DFT (PBEsol) predicts that Co3Cu8 (C2/m) has a density of states within about 0.4 eV of the Fermi level of 0.761 states/eV per atom, a spin polarisation near the Fermi level of -58.96 % and a largest spin moment on one atom of 1.690 μB.

hybrid DFT (HSE06) predicts that Na2HCl (P4/mmm) has a theoretical smallest direct gap of 4.949 eV and a median energy of the optical transitions of 8.902 eV.

hybrid DFT (HSE06) gives Al2 B1 N4 Sc1 (P2/m) a theoretical smallest direct gap of 3.049 eV.

rVV10 gives ordered PtSe1.2Te0.8 (P-3m1) a density of states within about 0.4 eV of the Fermi level of 0.395 states/eV per atom, a shear modulus (Hill average) of 30.77 GPa, a Young's modulus (Hill average) of 78.27 GPa, an elastic constant C11 of 148.9 GPa, an elastic constant C12 of 51.66 GPa and an elastic constant C13 of 37.89 GPa.

hybrid DFT (HSE06) predicts that Pd1 Zn1 (Pmmn) has a transverse speed of sound in a polycrystal of 1.542 km/s and an elastic Debye temperature of 212.6 K.

DFT (r2SCAN) predicts that Mn7 Pb1 (Fm-3m) has a volume of 17.2 Å³ per atom.

SevenNet-0 (machine-learned potential) gives Co7 Ti1 (P-6m2) (+0.75% biaxial strain in the (0001) plane) an energy relative to the unstrained cell of 1.309 meV/atom and a mean in-plane stress, positive in tension of 2.449 GPa.

PET-OMat-S (machine-learned potential) gives B1 P1 Zr2 (Cmcm) (remark: without LO-TO splitting) a top optical phonon of 432 cm⁻¹.

DFT (LDA) predicts that Ca1 Na1 P1 (F-43m) has a volume of 24.2 Å³ per atom.

rVV10 predicts that C8H5ClN4 (P-1) (+1% biaxial strain in the (001) plane) (remark: doubtful) has a mean electron mass of 2.21 electron masses.

DFT (r2SCAN) gives InAl3Sb3As (P3m1) (+2% biaxial strain in the (11-20) plane) a strain normal to the (11-20) plane of -1.197 %.

HISS predicts that Ag6 Ba2 In1 (P-3m1) has a theoretical band gap of 0.00 eV.

DFT (PBEsol) predicts that Ba3 O9 Y4 (R3) (-2.4% biaxial strain in the (0001) plane) has a theoretical smallest direct gap of 3.491 eV. Measurements on unstrained Ba3 O9 Y4 (R3) find a band gap of 5.59 eV (powder, diffuse reflectance).

DFT (r2SCAN) gives B1 C2 Ru3 Sc6 Zn3 (C2/m) a mean distance from the Ru site to its 2 nearest neighbours of 1.950 Å.

HSEsol gives Al2 Ba1 O8 Sn2 (P-3) (remark: doubtful) a hole mass (harmonic mean over directions) of 7.169 m_e.

DFT (PBEsol) gives CsInAs (C2/m) (remark: doubtful) a hole mass (harmonic mean over directions) of 1.308 m_e.

mTASK predicts that MgMnBr6 (P312) has a largest spin moment on one atom of 3.715 μB.

DFT (r2SCAN) gives Mg5Zn (Amm2) (+3% biaxial strain in the (100) plane, other dimensions held) a mean distance to the nearest neighbour of 3.071 Å, a shortest distance from Mg to its first shell of neighbours of 3.046 Å and a longest distance from Mg to its first shell of neighbours of 3.388 Å.

HSE06+BSE gives tetragonal CHN (I4mm) (at 1 GPa) a binding energy of the lowest direct exciton of 4.111 eV, an energy of the lowest bright exciton of 5.327 eV and a refractive index at 589 nm with excitons of 1.662.

MACE-MPA-0 (machine-learned potential) gives B6 Ir21 Sn2 (Fm-3m) an energy of formation of -0.05 eV per atom.

LAK predicts that Mg1 Pt5 Sn1 (P4/mmm) has a density of states within about 0.2 eV of the Fermi level of 0.644 states/eV per atom.

DFT (r2SCAN) predicts that C3 Ge4 Si5 (Pm) (at 12 GPa) has a lattice constant a of 5.999 Å, a lattice constant b of 3.437 Å, a lattice constant c of 8.486 Å, a density of 4.433 g/cm³, a mean distance to the nearest neighbour of 1.994 Å and a shortest distance from C to its first shell of neighbours of 1.865 Å.

DFT (r2SCAN) gives Cu2 Mg1 O3 (Pmmn) (+4.5% shear strain between [001] and [010]) a mean distance to the nearest neighbour of 1.934 Å, a shortest distance from Cu to its first shell of neighbours of 1.897 Å and a longest distance from Cu to its first shell of neighbours of 2.022 Å.

DD-r2SCANH gives germanium(IV) oxide (Pbca) a theoretical band gap of 5.12 eV. Experiment gives GeO2 (rutile, P42/mnm) a band gap of 4.68 eV.